Computed values

Calculations on HfMo₃N₄ [#12] (+2.4% uniaxial strain along [100]) with PBE yield a V/N of 10.7 Å³/atom.
Calculations on PbSnCl₄ [#166] with LDA yield a V/N of 27.3 Å³/atom.
Experiment gives CdS (F-43m) at ambient pressure a volume of 24.81 Å³/atom (diffraction). Calculations on zinc-blende cadmium monosulfide (at 2 GPa) with r²SCAN+D3(BJ) yield a V/N of 24.2 Å³/atom.
With r²SCAN, we obtain for Li3Al5 [P2/m] a V/N of 16.0 Å³/atom.
With rVV10, we obtain for WMoO₆ [#26] a V/N of 12.9 Å³/atom.
Calculations on Co₄NiAl₅ [#83] (-3.6% biaxial strain in the (001) plane) with PBE yield a V/N of 11.6 Å³/atom.
In the lab, SrZrO3 (Pnma) shows a volume of 13.79 Å³/atom (diffraction). With PBEsol, we obtain for cubic strontium zirconium trioxide [#221] a V/N of 14.1 Å³/atom.
With PBEsol, we obtain for SnGe₄SeTe₄ [#160] (+1.5% uniaxial strain along [0001]) a V/N of 26.5 Å³/atom.
With SevenNet-l3i5 (machine-learned potential), we obtain for Fe₂Co₃Ni₃ [#99] a V/N of 11.1 Å³/atom.
With r²SCAN+rVV10, we obtain for ZrMoSe₃Te [#156] a V/N of 24.1 Å³/atom.
With PBEsol, we obtain for In2AlSbAs2 [P3m1] a V/N of 28.4 Å³/atom.
Calculations on In2PSb [R3m] with PBEsol yield a V/N of 29.8 Å³/atom.